HSE06 hybrid DFT gives a neutral tellurium vacancy defect (Vac_Te) (next to 3 Bi and 3 Sb) in a sheet of BiSbTe3 (periodic cell with 35 atoms) a calculated largest energy gap near the Fermi level of 0.887 eV and a calculated energy gap between occupied and unoccupied states of 0.887 eV.

WC predicts that an isolated sheet of Cd2AsPSe6 has a calculated largest energy gap near the Fermi level of 1.190 eV and a calculated energy gap between occupied and unoccupied states of 1.190 eV.

r2SCAN meta-GGA predicts that Mg8O7N [Fmmm] (close dopant pair) has a calculated largest energy gap near the Fermi level of 3.784 eV and a calculated energy gap between occupied and unoccupied states of 0.000 eV.

PBE+rVV10L predicts that a neutral tantalum vacancy defect (Vac_Ta) (site 2 of 2) in Ta2AgLiO6 [R3] (periodic cell with 40 atoms) has a calculated largest energy gap near the Fermi level of 2.140 eV and a calculated energy gap between occupied and unoccupied states of 0.000 eV.

TASK gives Mg4AsBr3Cl2 [P-62m] a calculated largest energy gap near the Fermi level of 4.530 eV and a calculated energy gap between occupied and unoccupied states of 4.530 eV.

HSE06@PBE gives Zn2SeS [P3m1] a calculated largest energy gap near the Fermi level of 2.537 eV and a calculated energy gap between occupied and unoccupied states of 2.537 eV.

HSEsol gives a manganese-for-ruthenium substitution (Mn_Ru) in marcasite-type RuP2 [Pnnm] (1-in-8 replacement) a calculated largest energy gap near the Fermi level of 0.746 eV, a calculated energy gap between occupied and unoccupied states of 0.746 eV, a net spin magnetization integrated over the cell of 1 Bohr magnetons and a highest spin moment of any atom of 1.388 Bohr magnetons. Experimentally, undoped RuP2 (Pnnm) has an optical gap of 0.8 eV (single crystal, 298 K, contains 0.85 wt% Sn from flux, optical absorption edge).

DFT (PBE) predicts that Ti2Pt2AlP [R3m] has a calculated largest energy gap near the Fermi level of 0.664 eV and a calculated energy gap between occupied and unoccupied states of 0.664 eV.

HSE06@PBE predicts that LiAsSe2 [C2/m] (remark: doubtful: the step to a band edge, which was taken from another method's bands, may not hold here) has a calculated largest energy gap near the Fermi level of 0.334 eV and a calculated energy gap between occupied and unoccupied states of 0.334 eV. In the lab, LiAsSe2 (Cc) shows a band gap of 1.11 eV (powder).

r²SCAN+rVV10 predicts that a silver-for-cadmium substitution (Ag_Cd) in rock salt CdS [Fm-3m] (1-in-16 replacement) has a calculated largest energy gap near the Fermi level of 0.268 eV and a calculated energy gap between occupied and unoccupied states of 0.000 eV. Experiment gives undoped CdS (greenockite, P63mc) a band gap of 2.4 eV.

HSE06@PBE predicts that Cl substituting for Br in KBr [Pm-3m] (1 in 16) has a calculated largest energy gap near the Fermi level of 5.172 eV and a calculated energy gap between occupied and unoccupied states of 5.172 eV. In the lab, undoped KBr (phase not stated) shows a band gap of 7.5 eV (50 K).

r2SCAN meta-GGA gives a nitrogen-for-oxygen substitution (N_O) (next to 3 Sn) in Sn3Zn2O8 [P63mc] (1-in-16 replacement) a calculated largest energy gap near the Fermi level of 1.128 eV and a calculated energy gap between occupied and unoccupied states of 1.128 eV.

B3LYP predicts that CaC2 [I4/mmm] has a calculated largest energy gap near the Fermi level of 3.148 eV and a calculated energy gap between occupied and unoccupied states of 3.148 eV.

r2SCAN meta-GGA gives Au substituting for Cd (site 5 of 8) in Cd8Zn4Se5S3Te4 [P1] (6.25% Au) a calculated largest energy gap near the Fermi level of 1.018 eV and a calculated energy gap between occupied and unoccupied states of 0.000 eV.

B3LYP gives an indium-for-germanium substitution (In_Ge) in ordered Sn0.5Ge0.5O2 [I41/a] (x_In = 25%) a calculated largest energy gap near the Fermi level of 1.892 eV and a calculated energy gap between occupied and unoccupied states of 0.000 eV.

r2SCAN meta-GGA gives CuPt-ordered GaP0.5As0.5 [R3m] a calculated largest energy gap near the Fermi level of 1.514 eV and a calculated energy gap between occupied and unoccupied states of 1.514 eV. In the lab, GaP0.5As0.5 (alloy, F-43m) shows a band gap of 2.0 eV (300 K).

DFT (PBEsol) gives a phosphorus-for-sulfur substitution (P_S) in Cu2SrS2 [I4/mmm] (1-in-10 replacement) a calculated largest energy gap near the Fermi level of 0.670 eV and a calculated energy gap between occupied and unoccupied states of 0.000 eV.

DFT (PBE) predicts that a chlorine-for-sulfur substitution (Cl_S) in marcasite FeS2 [Pnnm] (1-in-16 replacement) has a calculated largest energy gap near the Fermi level of 0.409 eV and a calculated energy gap between occupied and unoccupied states of 0.019 eV.

DFT-LDA gives a neutral As vacancy in zinc-blende GaAs [F-43m] (32-atom cell) a calculated largest energy gap near the Fermi level of 0.430 eV and a calculated energy gap between occupied and unoccupied states of 0.000 eV. In the lab, undoped GaAs (F-43m) shows a band gap of 1.42 eV (298 K, direct).

HSE06 hybrid DFT predicts that a neutral Hf-on-Ti antisite (next to 3 N and 3 O) in Hf3Ti3N4O6 [Amm2] (48-atom cell) has a calculated largest energy gap near the Fermi level of 3.237 eV and a calculated energy gap between occupied and unoccupied states of 3.237 eV.

DFT-LDA predicts that a neutral Si vacancy (site 2 of 2) in GeSi3O8 [C2/m] (36-atom cell) (remark: doubtful: the moment doesn't fit the electron count, so bands are partly filled on this k-mesh) has a calculated largest energy gap near the Fermi level of 4.112 eV and a calculated energy gap between occupied and unoccupied states of 0.000 eV.

PW91 predicts that a phosphorus-for-carbon substitution (P_C) in SiC [I-4m2] (biaxial ε∥ = +1% on (001), doping level 1/16) has a calculated largest energy gap near the Fermi level of 0.882 eV and a calculated energy gap between occupied and unoccupied states of 0.000 eV. Experiment gives undoped SiC (α, P63mc) a band gap of 2.99 eV (300 K).

HSE06 hybrid DFT predicts that a germanium-for-boron substitution (Ge_B) in a sheet of AlBN2 (1-in-8 replacement) has a calculated largest energy gap near the Fermi level of 2.260 eV, a calculated energy gap between occupied and unoccupied states of 1.764 eV, a net spin magnetization integrated over the cell of 1 Bohr magnetons and a highest spin moment of any atom of 0.177 Bohr magnetons.

DFT-LDA predicts that In2GeSiO7 [Cm] has a calculated largest energy gap near the Fermi level of 2.538 eV and a calculated energy gap between occupied and unoccupied states of 2.538 eV.